With HSE03, we obtain for BaMgAg₂ (#166) a calculated band gap of 0.0 eV.

With r2SCAN+rVV10, we obtain for IrSn2 (I4/mcm) (on the lattice of CoSn2) a calculated band gap of 0.0 eV. In experiments on unstrained IrSn2 (Fm-3m), the band gap is 0 eV (a metal, no gap).

With HISS+SOC, we obtain for Sr₂CaIn₃Bi₆ (#12) ([001]–[010] shear strain: +4.5%) a calculated band gap of 0.0 eV.

Calculations on NbPtS₃Se (#6) with rev-vdW-DF2 yield a calculated band gap of 0.0 eV.

With GLLB-SC, we obtain for TiSi₂C₃ (#156) a calculated band gap of 2.1 eV.

Calculations on SnGeC (#156) with HISS+SOC yield a calculated band gap of 0.0 eV.

Calculations on 1T-SnSe2 (P-3m1) (+2.25% uniaxial strain along [1-100], other dimensions held) with HSE12 yield a calculated band gap of 1.5 eV. Experiment gives unstrained SnSe2 (CdI2 type (C6), P-3m1) a band gap of 1.0 eV (indirect).

With DD-RSH-CAM, we obtain for Sr3V2O8 (R-3m) (-3.6% biaxial strain in the (0001) plane, other dimensions held) a calculated band gap of 7.2 eV. As measured, unstrained Sr3V2O8 (R-3m) has a band gap of 3.75 eV (powder, UV-vis diffuse reflectance).

With HSEsol, we obtain for ScAu₅ (#216) a calculated band gap of 0.0 eV.

Calculations on LaTaO₄ (lanthanum orthotantalate) (#13) with DD-RSH-CAM+SOC yield a calculated band gap of 6.8 eV.

Calculations on Sc₂TeSe (#194) with HSE06 yield a calculated band gap of 0.0 eV.

With HSE12s+SOC, we obtain for Ba2MgIn3 (Cm) (at 2 GPa) a calculated band gap of 0.0 eV.

With rSCAN, we obtain for AlB4N5 (I-4) (at 4 GPa) a calculated band gap of 4.6 eV.

With PBEsol, we obtain for HfNbInC (P-3m1) a calculated band gap of 0.0 eV.

Calculations on HfZr₂TiO₈ (#44) with HSE06 yield a calculated band gap of 4.2 eV.

With GW (G₀W₀@HSE06), we obtain for zinc-blende ZnSe (#216) a calculated band gap of 2.9 eV. Experiment gives it a band gap of 2.67 eV (300 K, direct).

With AM05, we obtain for Sc₂Se₂Te (#71) (biaxial ε∥ = +0.5%, (100) plane) a calculated band gap of 0.5 eV.

Calculations on Sb3AsS2Se4 (Cm) with SCAN0 yield a calculated band gap of 1.2 eV.

With revPBE0, we obtain for AlSCl (#156) (+1.5% strain along [11̄00], no Poisson relaxation) a calculated band gap of 5.7 eV.

Calculations on NaLuO₂ (#194) (ε_[11̄00] = -2%, uniaxial) with r2SCAN+rVV10 yield a calculated band gap of 4.1 eV.

With HSE03, we obtain for niobium germanium carbide MAX phase a calculated band gap of 0.0 eV. As measured, it has a band gap of 0 eV (a metal, no gap).

Calculations on MgAgBr3 (R-3) (on the lattice of MgAgCl3) with DD-RSH-CAM yield a calculated band gap of 5.2 eV.

Calculations on LuHfZr₂ (#65) with PBEsol yield a calculated band gap of 0.0 eV.

With GLLB-SC, we obtain for NiAs-type barium monoxide (#194) a calculated band gap of 5.4 eV. When BaO (Fm-3m) is measured, the band gap is 3.95 eV.

With r2SCAN+rVV10, we obtain for RhNi₃ (#139) (in the CoNi₃ lattice) a calculated band gap of 0.0 eV.

Calculations on InGaSSe₂ (#9) (biaxial ε∥ = -1.5%, (010) plane) with HISS yield a calculated band gap of 2.5 eV.

Calculations on ZrPtGe (#187) with HSEsol yield a calculated band gap of 0.0 eV.

With rMS-RPBEl, we obtain for Zr₅VN₆ (#164) (remark: not the ground state; doubtful) a calculated band gap of 0.0 eV.

Calculations on HfSSe (#156) (in the MoSSe lattice) with LDA yield a calculated band gap of 0.0 eV.

Calculations on ZrVGa (#139) with HSE06 yield a calculated band gap of 0.0 eV.

Calculations on Hg3Se2Te (Imm2) (on the lattice of Cd3Se2Te) with HSE03 yield a calculated band gap of 0.0 eV.

Calculations on Sc₂O₂S (scandium oxysulphide) (#194) with sX-LDA yield a calculated band gap of 2.9 eV.